{"compound": "CaMg5Se6", "space_group": "C2/m", "system": "-0.8% biaxial strain in the (100) plane", "method": "DFT-r2SCAN", "volume [Å³ per atom]": 21.1}
{"compound": "fluorite-type SnO2", "expt.": "SnO2 (P42/mnm): volume = 11.92 Å³/atom (diffraction)", "method": "DFT-PBEsol", "volume [Å³ per atom]": 11.0}